DFT results

crystal & space group & case & functional & remark & result & expt. \\
\hline
ordered Sc$_{0.5}$In$_{0.5}$N & R-3m, #166 & - & PBEsol & - & lattice constant a 3.249 Å; lattice constant c 15.55 Å; density 6.582 g/cm³; mean distance to the nearest neighbour 2.261 Å; shortest distance from Sc to its first shell of neighbours 2.241 Å; longest distance from Sc to its first shell of neighbours 2.241 Å & - \\
YBi$_2$ & Cmce, #64 & - & PBE & - & density of states within about 0.4 eV of the Fermi level 0.423 states/eV per atom & - \\
WNbS4 & - & sheet & revPBE & - & density of states within about 0.2 eV of the Fermi level 0.440 states/eV per atom & - \\
ordered Sn$_{0.5}$Si$_{0.125}$Ge$_{0.375}$ & P3m1, #156 & (0001) biaxial strain, ε$_∥$ = +3%, ε$_⊥$ = 0 & PBE+rVV10L & - & density of states within about 0.2 eV of the Fermi level 0.107 states/eV per atom & - \\
WTe2 & - & sheet & PBEsol & - & ionization potential 4.70 eV & - \\
ordered Sn$_{0.5}$Ge$_{0.5}$Te & R-3m, #166 & biaxially strained by +0.8% in the (0001) plane & PBEsol & - & energy relative to the unstrained cell 0.875 meV/atom; mean in-plane stress, positive in tension 0.651 GPa & - \\
MgCdCuO3 & Cmcm & - & WC & doubtful & density of states within about 0.4 eV of the Fermi level 0.330 states/eV per atom & - \\
hexagonal Laves phase NbFe$_2$ & - & applied [0001]–[1-100] shear of +2.25% & PBE & - & mean distance to the nearest neighbour 2.516 Å; shortest distance from Fe to its first shell of neighbours 2.379 Å; longest distance from Fe to its first shell of neighbours 2.424 Å & - \\
NaNbS$_2$ & P6$_3$/mmc, #194 & biaxially strained by -2.4% in the (10-10) plane & PBE & - & lattice constant c 13.92 Å; density 4.287 g/cm³; mean distance to the nearest neighbour 2.556 Å; shortest distance from Nb to its first shell of neighbours 2.489 Å; longest distance from Nb to its first shell of neighbours 2.517 Å; strain normal to the (10-10) plane 1.380 % & unstrained NaNbS2 (P63/mmc): a = 3.336, c = 14.52 Å \\
KBH$_8$O$_7$ & P-1, #2 & - & MACE-MPA-0+D3(BJ) (machine-learned potential) & - & formation energy -1.43 eV/atom & - \\
PbCdTe$_2$ & Cm, #8 & - & PBEsol & - & formation energy -0.23 eV/atom & - \\
Pd$_2$Ni$_5$ & C2/m, #12 & non-spin-polarized & r²SCAN & - & density of states within about 0.2 eV of the Fermi level 2.713 states/eV per atom & - \\
body-centered cubic tin & - & - & PBE & - & density of states within about 0.2 eV of the Fermi level 0.603 states/eV per atom; mean Fermi velocity 14.19 10⁵ m/s & - \\
In$_3$Ga$_2$Al$_3$N$_8$ & P3m1, #156 & - & HSE06@PBE & - & calculated smallest direct gap 1.511 eV & - \\
Ge$_2$SbAsTe$_5$ & P3m1, #156 & - & rev-vdW-DF2 & - & lattice constant a 4.214 Å; lattice constant c 16.82 Å; density 6.292 g/cm³; mean distance to the nearest neighbour 2.958 Å & - \\
BiFeO3 & R3c & spins alternating (0001) planes & r²SCAN & doubtful: it includes the strain energy of another functional's geometry & energy relative to the ferromagnetic start -622.4 meV per Fe atom & - \\
hexagonal close-packed magnesium & - & under an applied pressure of 3 GPa & PET-OMat-S (machine-learned potential) & - & volume 21.0 Å³/atom & Mg (P63/mmc) at ambient pressure: volume = 23.24 Å³/atom (diffraction) \\
CoIn$_3$ & P4$_2$/mnm, #136 & using the RhIn$_3$ cell parameters & PBE & - & calculated band gap 0.00 eV & - \\
WGe & Pmma, #51 & - & PBEsol & - & density of states within about 0.2 eV of the Fermi level 0.928 states/eV per atom; Drude plasma energy (mean over directions) 6.956 eV; resistivity times mean free path, ρλ (mean over directions) 6.177 10⁻¹⁶ Ω m² & - \\
Y$_2$TaNbO$_8$ & C222, #21 & under an applied pressure of 6 GPa & GLLB-SC & - & calculated smallest direct gap 4.557 eV & - \\
gray selenium & - & - & GW (G₀W₀@LDA) & - & calculated smallest direct gap 1.806 eV & smallest direct gap = 1.95 eV (at an unstated temperature) \\
TaPt2Te6 & C2/m & - & optB88-vdW & - & density of states within about 0.2 eV of the Fermi level 0.533 states/eV per atom & - \\
In3PSb2 & I4/mmm & - & r2SCAN+D3(BJ) & doubtful: it includes the strain energy of another functional's geometry & formation energy -0.02 eV/atom & - \\
MgZn$_5$O$_6$ & Cm, #8 & - & RPBE+D3 & doubtful: it includes the strain energy of another functional's geometry & formation energy -1.58 eV/atom & - \\